First-principles data

formula, space group, theory, result, observed
LiSnN, P63mc, r2SCAN meta-GGA, volume 15.6 Å³/atom, -
SrIn₂As₂, #194, HSE06 hybrid DFT, volume 28.5 Å³/atom, -
NaN3, Cm, r2SCAN meta-GGA, static dielectric constant 5.2, NaN3 (R-3m): static permittivity 6.4
AgAu₄, #87, anisotropic Eliashberg theory in PBEsol, superconducting temperature by anisotropic Eliashberg theory 0.0 K, -
VO₂(ClO₂), #4, r2SCAN+rVV10, volume 13.2 Å³/atom, -
Pd₂B, #141, DFT (PBEsol), volume 12.5 Å³/atom, Pd2B (Pnnm): volume 12.47 Å³/atom (diffraction)
CaIn₂Sn, #123, "r2SCAN, from the optical spectrum", plasma energy of the free electrons 7.77 eV, -
NaMg₄TlGa₂, #140, r2SCAN meta-GGA, formation energy -0.05 eV/atom, -